First-principles data

compound  symmetry  system  experiment  method  remark  result
BaSi2  P6/mmm  -  BaSi2 (phase not stated): band gap 1.3 eV (indirect, approximate)  r2SCAN+D3(BJ)  -  calculated band gap 0.00 eV
RuCoIrPtSi8  Pmm2  -  -  DFT-PBEsol  -  maximum distance from Pt to its first-shell neighbors 2.546 Å
CoNiGe2Si2  R-3m  -  -  DFT-PBEsol  -  a 3.865 Å; unit-cell parameter c 19.09 Å; mass density 6.436 g/cc; mean nearest-neighbor separation 2.341 Å
hexagonal MnTe  -  -  ordered moment 4.8 μB (hexagonal NiAs type, for Mn, neutron diffraction)  DFT-PBE  -  DOS at EF 0.092 states/eV per atom; maximum spin magnetic moment on a single atom 3.867 μ_B
SiMoN2  P4/mmm  -  -  revTPSS  -  V/N 9.9 Å^3/atom
YBi2O4Cl  P4/mmm  uniaxial ε_[001] = +2.25%, ε⊥ = 0  -  DFT-PBE  -  low-frequency dielectric constant 34.1
L10 AuAg  P4/mmm  -  -  vdW-DF-C09  doubtful: the k-mesh, or the interpolation on it, may be too coarse  mean density of states in a window of roughly ±0.2 eV centred on EF 0.231 states/eV per atom
SnGe3O8  C2/m  -  -  DFT-PBE  doubtful  calculated band gap 0.89 eV
NiAs-type CrAs  P63/mmc  -  -  DFT-PBEsol  -  E_form -0.15 eV/atom
Al2Se3  P-3m1  uniaxial ε_[1-100] = +2.4%, ε⊥ = 0  unstrained Al2Se3 (wurtzite, P63mc): band gap 3.1 eV (298 K)  PBE+D3(BJ)  -  calculated band gap 0.19 eV
Ba6Cr2W3O18  R-3m  -  -  PBE+U  -  V/N 14.0 Å^3/atom
HfZrO4  Pc  -  -  DFT-PBEsol  doubtful  hole conductivity effective mass (directional harmonic mean) 2.574 m_0
HgBe4Te5  I-4  -  -  DFT-PBE  -  hole conductivity effective mass (directional harmonic mean) 0.272 m_0
Cs2TlMnF6  Fm-3m  -  -  DFT-PBEsol  -  V/N 19.0 Å^3/atom
Ru2Co2NiSi10  R3m  +1.5% uniaxial deformation along [0001]  -  SevenNet-0 (machine-learned potential)  -  ΔE vs. the undeformed cell 0.816 meV/atom; uniaxial stress σ (positive in tension) 1.287 GPa
GaAl3O6  R3  -0.75% biaxial strain parallel to (0001)  -  MACE-MPA-0 (machine-learned potential)  -  V/N 8.9 Å^3/atom